Computed values

orthorhombic LuAP (LuAlO3) in Pmc2_1 / r²SCAN / V/N: 11 Å³ per atom
monoclinic Ga4AlBN2As4 in Cm / HSEsol / V/N: 17 Å³ per atom
Sc3Ru2Pt in P4/mmm / SevenNet-0 (machine-learned potential) / V/N: 17 Å³ per atom
orthorhombic CuInAl2Ga2O8 in Imm2 / r²SCANh / V/N: 10 Å³ per atom
MoPt2-type WPt2, uniaxially strained by -1.5% along [100] / EAM (force field) / V/N: 16 Å³ per atom
orthorhombic Mn-Fe-Al compound MnFe2Al3 in Cmmm / GGA-PBEsol / V/N: 12 Å³ per atom
trigonal Sr3Se2Te in P-3m1 / PET-OMAD-S (machine-learned potential) / V/N: 32 Å³ per atom
Ba3LaO4 in C2/m, -1.5% biaxial strain in the (001) plane / WC / V/N: 19 Å³ per atom
monoclinic BeCu2GeSe2S2 in C2 / GGA-PBEsol / V/N: 18 Å³ per atom
tetragonal lithium orthoniobate (Li3NbO4) in I4/mmm, 3 GPa / GGA-PBEsol / V/N: 9 Å³ per atom [measured: Li3NbO4 (C2/m) at ambient pressure: volume 9.39 Å³/atom (20 K, diffraction)]
rhombohedral lanthanum zirconium arsenide LaZrAs2 in R-3m / MACE-MPA-0 (machine-learned potential) / V/N: 24 Å³ per atom
tetragonal calcium rhodium aluminum silicide CaRhAlSi2 in I-4m2 / mBEEF / V/N: 17 Å³ per atom